Computed values

Q: What does PBE give for the (110) surface of Ti2CoAl3 (space group P4mm) (6.1 Å film)?
A: The vacuum work function is 3.83 eV.

Q: What does PBE give for the (11-20) face of ZnSnN2 (space group P-6m2) (7.4 Å thick film)?
A: The average nearest-neighbour interatomic distance is 2.066 Å, the geometric slab thickness excluding atomic radii is 5.686 Å and the shortest interatomic distance is 2.021 Å.

Q: What does r2SCAN give for the (11-20) face of ordered Ga0.5Al0.5As (space group P3m1) (8.0 Å thick film)?
A: The CBM depth below vacuum is 3.80 eV.

Q: What does PBEsol give for the (100) face of Li2GeO3 (space group Cmc21) (9.6 Å thick film)?
A: The CBM depth below vacuum is 2.46 eV.

Task: estimate the LDA result for the (110) face of Ge2N2O (space group Cmc21) (9.8 Å thick film) (remark: doubtful: it includes the strain energy of another functional's geometry).
Answer: surface energy γ 1.51 J m-2

Task: estimate the LDA result for a neutral Al vacancy (V_Al) (site 2 of 3) in InGa2Al3N6 (space group P3m1) (36-atom supercell, referenced to the pure elements) (remark: doubtful: it includes the strain energy of another functional's geometry).
Answer: energy of formation 9.05 eV

Q: What does LDA give for the (11-20) face of ordered Si0.5Ge0.25Sn0.25 (space group R3m) (d_slab = 4.1 Å, hydrogen termination)?
A: The CBM depth below vacuum is 3.18 eV.

Q: What does SCAN give for Ga3PAs2 (space group Imm2)?
A: The computed minimum vertical band gap is 1.247 eV.

Task: estimate the HSE06@PBE result for the (11-20) face of CuPt-ordered GaP0.5As0.5 (space group R3m) (5.8 Å thick film).
Answer: computed minimum vertical band gap 1.103 eV
When GaP0.5As0.5 (alloy, F-43m) is measured, the smallest direct gap is 2.04 eV (polycrystal, 1e+17 carriers per cm³, 300 K, electroreflectance).

Task: estimate the PBE result for the (11-20) surface of Cd2AsBr (space group P3m1) (6.7 Å film).
Answer: surface energy γ 0.15 J m-2

Task: estimate the rev-vdW-DF2 result for the (10-10) face of hcp Hf (10.9 Å thick film).
Answer: computed E_g 0.00 eV
In experiments on bulk Hf (P63/mmc), the band gap is 0 eV (a metal, no gap).

Task: estimate the PBEsol result for TiNbNi2Al4 (space group Pmm2).
Answer: unit cell dimension a 2.868 Å, cell parameter along the b axis 4.371 Å, unit cell dimension c 9.086 Å, crystallographic density D_x 5.337 g cm⁻³, average nearest-neighbour interatomic distance 2.544 Å and mean separation ⟨d⟩ between niobium and its 14 closest neighbors 2.805 Å

Q: What does PBE give for the (110) face of ordered TiSi0.5Ge0.5 (space group P2/m) (6.8 Å thick film)?
A: The surface energy γ is 1.24 J m-2.

Task: estimate the revPBE+D3(BJ) result for Bi3Sb3SeS2Te6 (space group Cm) (remark: doubtful: it includes the strain energy of another functional's geometry).
Answer: ΔH_f -0.27 eV/atom

Q: What does PBE give for the (010) face of ordered Si0.5Ge0.5 (space group Pmm2) (d_slab = 13.9 Å, hydrogen termination)?
A: The computed E_g is 0.95 eV.
In experiments on Si0.5Ge0.5 (alloy, amorphous), the optical gap is 1.45 eV (film, hydrogenated a-Si,Ge:H, about 50 at.% Ge, glow discharge, Tauc plot).

Task: estimate the PET-OMat-S (machine-learned potential) result for the (11-20) face of PbGeCSi (space group P3m1) (3.8 Å thick film).
Answer: surface energy γ 0.63 J m-2

Q: What does PBE+rVV10L give for a sheet of W3MoSTe7 (space group Pm) (1 layer) (remark: doubtful)?
A: The vacuum work function is 4.43 eV.

Q: What does PBEsol give for Bi substituting for Nb (site 1 of 5) in TaNb5N6 (space group Cm) (1 in 15)?
A: The mean density of states in a window of roughly ±0.4 eV centred on E_F is 0.249 states/eV per atom.

Q: What does PBE give for the (010) surface of In4AlP4Sb (space group Cm) (6.3 Å film)?
A: The CBM depth below vacuum is 4.52 eV.

Task: estimate the PBEsol result for the (001) face of stishovite (SiO2) (space group P42/mnm) (8.1 Å thick film) (remark: doubtful: it includes the strain energy of another functional's geometry).
Answer: surface energy γ 3.07 J m-2
Measurements on SiO2 (phase not stated) find a mean surface energy of 0.307 J/m² (silica).

Q: What does PBE give for TaMoCN (space group P3m1)?
A: The mean density of states in a window of roughly ±0.2 eV centred on E_F is 0.277 states/eV per atom and the Fermi velocity averaged over the Fermi surface is 3.596 10⁵ m/s.

Q: What does PBE give for the (11-20) face of ordered Cd0.5Hg0.5S0.5Se0.5 (space group P3m1) (4.3 Å thick film)?
A: The average nearest-neighbour interatomic distance is 2.514 Å, the geometric slab thickness excluding atomic radii is 2.728 Å and the shortest interatomic distance is 2.477 Å.

Q: What does PBEsol give for Cl substituting for S (Cl_S) in thiospinel CuTi2S4 (space group Fd-3m) (12.5% Cl substitution) (remark: doubtful)?
A: The mean density of states in a window of roughly ±0.4 eV centred on E_F is 0.612 states/eV per atom.

Q: What does PBE give for the (001) face of Ni2Cu3 (space group C2/m) (8.0 Å thick film) (remark: doubtful)?
A: The mean density of states in a window of roughly ±0.2 eV centred on E_F is 1.068 states/eV per atom.